β-Nb3Br8: theory against experiment

Highest zone-center phonon (calculated without LO-TO splitting)
- calculated, DFT (PBEsol): 310 cm⁻¹
- calculated, r²SCAN+rVV10, harmonic: 308 cm⁻¹
- calculated, revPBE+D3: 309 cm⁻¹
- calculated, vdW-DF3-opt2: 305 cm⁻¹
- calculated, rev-vdW-DF2: 303 cm⁻¹
- calculated, rVV10: 291 cm⁻¹
- calculated, DFT (PBE): 295 cm⁻¹
- calculated, DFT (LDA): 318 cm⁻¹
- calculated, r²SCAN+rVV10: 308 cm⁻¹
- calculated, MS2: 307 cm⁻¹
- calculated, DFT (r2SCAN): 303 cm⁻¹
- calculated, optB88-vdW: 297 cm⁻¹
- calculated, r²SCAN+D3: 308 cm⁻¹
- calculated, vdW-DF2: 274 cm⁻¹
- measured: 310 cm⁻¹ (300 K, polarized Raman scattering)

Density
- calculated, r²SCAN+rVV10: 5.38 g/cm³
- calculated, PBE+D3(BJ): 5.508 g/cm³
- measured: 5.404 g/cm³ (β, X-ray density)

Band gap
- calculated, DFT (LDA): 0.06 eV
- calculated, DFT (PBE): 0.30 eV
- calculated, DFT (PBEsol): 0.07 eV
- calculated, r²SCAN+D3: 0.58 eV
- calculated, SCAN: 0.62 eV
- calculated, PBE+D3: 0.06 eV
- calculated, vdW-DF3-opt2: 0.06 eV
- calculated, r²SCAN+D4: 0.59 eV
- calculated, r²SCANh: 1.22 eV
- calculated, optB86b-vdW: 0.06 eV
- calculated, hybrid DFT (HSE06): 1.16 eV
- calculated, DFT (r2SCAN): 0.60 eV
- calculated, HSEsol: 0.16 eV
- calculated, PBE0: 1.91 eV
- measured: 0.37 eV (optical gap, layer-dimerized low-temperature phase, single crystal, FTIR transmission spectroscopy)

Lattice constant c
- calculated, DFT (PBE): 43.62 Å
- calculated, hybrid DFT (HSE06): 43.71 Å
- calculated, revPBE+D3: 37.91 Å
- calculated, r²SCANh: 40.79 Å
- calculated, PBE+D3: 38.61 Å
- calculated, optB86b-vdW: 38.82 Å
- calculated, MS2: 41.34 Å
- calculated, DFT (LDA): 37.89 Å
- calculated, optB88-vdW: 39.03 Å
- calculated, r²SCAN+D3: 39.17 Å
- calculated, DFT (PBEsol): 39.57 Å
- calculated, DFT (r2SCAN): 40.67 Å
- calculated, LAK: 40.13 Å
- calculated, PBE0: 43.84 Å
- measured: 38.975 Å (β)

Volume
- calculated, DFT (PBEsol): 25.64 Å³/atom
- calculated, vdW-DF3-opt2: 25.26 Å³/atom
- calculated, PBE0: 29 Å³/atom
- calculated, vdW-DF-cx: 25.2 Å³/atom
- calculated, optB86b-vdW: 25.51 Å³/atom
- calculated, hybrid DFT (HSE06): 28.92 Å³/atom
- calculated, DFT (LDA): 24.04 Å³/atom
- calculated, HSE06+D3: 24.49 Å³/atom
- calculated, DFT (r2SCAN): 27.15 Å³/atom
- calculated, rev-vdW-DF2: 25.55 Å³/atom
- calculated, r²SCAN0: 26.97 Å³/atom
- calculated, DFT (PBE): 29.36 Å³/atom
- calculated, PET-OMat-S+D3(BJ) (machine-learned potential): 25.9 Å³/atom
- calculated, r²SCAN+D3: 25.83 Å³/atom
- measured: 25.64 Å³/atom (diffraction)

Lattice constant a
- calculated, r²SCAN+rVV10: 7.087 Å
- calculated, DFT (LDA): 6.953 Å
- calculated, BEEF-vdW: 7.209 Å
- calculated, DFT (PBEsol): 7.027 Å
- calculated, PBE0: 7.1 Å
- calculated, rVV10: 7.177 Å
- calculated, r²SCANh: 7.115 Å
- calculated, DFT (PBE): 7.161 Å
- calculated, MS2: 7.105 Å
- calculated, DFT (r2SCAN): 7.132 Å
- calculated, hybrid DFT (HSE06): 7.101 Å
- calculated, r²SCAN+D3: 7.089 Å
- calculated, HSE06+D3: 6.989 Å
- calculated, SCAN: 7.123 Å
- measured: 7.08 Å (β)